Calculated properties

monoclinic zinc phosphorus trisulfide (C2/m) was studied in LAK, where its ΔE_f equals -0.54 eV per atom. Measurements on SrPbO3 (Pnma) find a formation enthalpy of -949.4 kJ/mol (powder, 298.15 K, isoperibol solution calorimetry in 6M HCl). orthorhombic strontium plumbate (Pnma) was studied in DFT-HSE06, where its ΔE_f equals -1.71 eV per atom. orthorhombic In4Ba5Te4S7 (Imm2) was studied in DFT-PBE, where its ΔE_f equals -1.32 eV per atom. Within DFT-PBE, trigonal cesium antimony bromide (P-3m1) is found to have a ΔE_f of -1.21 eV per atom. Measurements on LaSi2 (I41/amd) find a formation enthalpy of -44.4 kcal/mol (298 K). α-ThSi2-type LaSi2 (I41/amd) was studied in B3LYP, where its ΔE_f equals -0.54 eV per atom. Within PBE0, monoclinic InSb2S4Cl (C2/m) is found to have a ΔE_f of -0.53 eV per atom. In experiments on B4C (R-3m), the formation enthalpy is -17.1 kcal/mol, or -0.148 eV/atom (298 K). rhombohedral boron carbide (R-3m) was studied in PET-OMat (a learned potential that was trained on PBE), at its own relaxed structure and not DFT's, where its ΔE_f equals 0.00 eV per atom. Ti4AlN3 MAX phase was studied in HSE06+D3, where its ΔE_f equals -1.69 eV per atom. Experiment gives CoFe2O4 (Fd-3m) a formation enthalpy of -1089 kJ/mol (298 K, Kubaschewski's thermochemical tables). inverse spinel cobalt ferrite (Imma) was studied in RPBE, where its ΔE_f equals -1.05 eV per atom. As measured, AgGaSe2 (I-42d) has a formation enthalpy of -239.4 kJ/mol (298 K, EMF). Within revPBE+D3, chalcopyrite silver gallium selenide (I-42d) is found to have a ΔE_f of -0.36 eV per atom. orthorhombic Sr2Si5N8 (Pmn2_1) was studied in revPBE, where its ΔE_f equals -1.01 eV per atom. When MnTe2 (Pa-3) is measured, the formation enthalpy is -30 kcal/mol (298 K). pyrite-type manganese ditelluride was studied in DFT-PBEsol, where its ΔE_f equals -0.11 eV per atom. When LiClO4 (Pnma) is measured, the formation enthalpy is -381 kJ/mol, or -0.6581 eV/atom (298.15 K). Within r2SCANh, orthorhombic lithium perchlorate (Pnma) is found to have a ΔE_f of -0.64 eV per atom. Within revPBE, orthorhombic thallium titanyl phosphate (Pna2_1) is found to have a ΔE_f of -2.22 eV per atom. Experiment gives MoI2 (Cmce) a formation enthalpy of -105 kJ/mol, or -0.363 eV/atom. orthorhombic molybdenum diiodide (Cmce) was studied in MACE-MPA-0 (a learned potential that was trained on PBE), at its own relaxed structure and not DFT's, where its ΔE_f equals -0.40 eV per atom. rhombohedral NaInSe2 (sodium indium selenide) (R-3m) was studied in DFT-r2SCAN, where its ΔE_f equals -1.01 eV per atom. Within DFT-r2SCAN, half-Heusler titanium nickel tin is found to have a ΔE_f of -0.58 eV per atom. alpha-calcium silicon nitride was studied in BLYP, where its ΔE_f equals -1.19 eV per atom. tetragonal Pb2MnO4 (lead manganese oxide) (P-42_1c) was studied in DFT (LDA), where its ΔE_f equals -1.60 eV per atom. Within DFT-PBEsol, matlockite-type bismuth oxyiodide is found to have a ΔE_f of -1.01 eV per atom. Within revPBE, C15 ZrCr2 (Fd-3m) is found to have a ΔE_f of -0.03 eV per atom. In experiments on NiSe2 (Pa-3), the formation enthalpy is -115.5 kJ/mol (298.15 K, direct reaction calorimetry). penroseite (nickel diselenide) was studied in BEEF-vdW, with its ensemble's spread, where its ΔE_f equals -0.18 eV per atom. In the lab, FeCr2O4 (Fd-3m) shows a formation enthalpy of -341.9 kcal/mol (298 K). FeCr2O4 (Fd-3m) was studied in RPBE, where its ΔE_f equals -1.59 eV per atom. Experiment gives ZnSb (Pbca) a formation enthalpy of -4.552 kcal/mol, or -0.0987 eV/atom (298 K). orthorhombic zinc monoantimonide (Pbca) was studied in HSE06+D3, where its ΔE_f equals -0.05 eV per atom.